Computed values

When Rb2HfSe3 in Cmcm is calculated with r2SCAN+rVV10, the enthalpy of formation is -1.57 eV/atom.
When Mg2Rh4TlGe in P4/mmm is calculated with r²SCAN, the ρ_ph(300 K) along the best-conducting direction (r2SCAN) is 6.04 μΩ cm, the ρ_max/ρ_min over crystal directions in r2SCAN is 1.21, the electrical resistivity due to phonon scattering at 77 K, calculated with Ziman's formula and the r2SCAN functional is 1.02 μΩ cm, the temperature coefficient of the phonon-limited resistivity at 300 K in r2SCAN is 0.36 % per K, the electron mean free time in the Drude model at 300 K is 43.2 fs and the plasma energy ħω_p (r2SCAN) is 4.21 eV.
We ran r²SCAN on Sm4O4S3 in Amm2 and found that its maximum electromechanical coupling coefficient k_t² is 0.5 %, its d_33,max is 7.3 pC/N, its largest e_33 over all crystal orientations is 0.32 C m⁻², its maximum e31,f is 0.57 C m⁻², its largest g_33 over all crystal orientations is 50.2 mV m/N and its max. harvester FoM e31,f²/ε is 2.1 GPa.
We ran HSE06 on Na2B2O3(OH)2 in P2/c and found that its enthalpy of formation is -1.97 eV/atom.
When LiCuGeS3 in Cmc2_1 is calculated with r²SCAN, the net spin moment is 0.00 μ_B/atom.
We ran r²SCAN on GeIBr in Pnma and found that its ion-clamped dielectric constant is 6.80.
When Nb9Pd in R-3m is calculated with rev-vdW-DF2, the net spin moment is 0.00 μ_B/atom.
We ran HSE06 with spin-orbit coupling on AgSb2Se3Cl in P2_1/m and found that its HSE06 direct–fundamental gap difference including SOC is 0.15 eV and its HSE06 energy gap without minus with spin-orbit interaction is 0.08 eV.
We ran the Bethe-Salpeter equation for an X-ray absorption spectrum (on r2SCAN's bands) on γ-eucryptite (LiAlSiO4) in Pc and found that its σ_abs at the first Li K-edge XAS peak (BSE) is 6.800 Mb.
When trizinc divanadate (Zn3V2O8) in P2_1/c is calculated with a learned potential, quasi-harmonic to first order, on a structure that the potential relaxed and DFT didn't, the orientationally averaged coefficient of linear thermal expansion α at 300 K from a machine-learned interatomic potential is 14.0 ppm/°C, the average linear CTE (300–1000 K, MLIP) is 15.1 ppm/°C, the Grüneisen parameter γ at 300 K (MLIP) is 0.84 and the thermal pressure coefficient αK_T at 300 K (MLIP) is 2.08 MPa/K. As measured, Zn3V2O8 (Cmce) has a linear thermal expansion coefficient of 18.1 10⁻⁶/K (298 to 873 K, mean coefficient).
When KMgCl3 in P4/mbm is calculated with r²SCAN, the enthalpy of formation is -2.21 eV/atom.
When Si2H2BrCl in Pm is calculated with HSE06, the calculated E_g is 3.43 eV.
When Li5InB4 in P2/m is calculated with anisotropic Eliashberg theory in PBEsol, the superconducting transition temperature from anisotropic Eliashberg theory is 23.4 K.
When K2NbO3(OH) in Cm is calculated with PBEsol, the cell volume per atom is 13.2 A^3/atom.
When Cr2MnB12 in Pnnm is calculated with r²SCAN, the enthalpy of formation is -0.26 eV/atom.
We ran r²SCAN on ReAl2 in P6222 (no spin) and found that its enthalpy of formation is -0.33 eV/atom.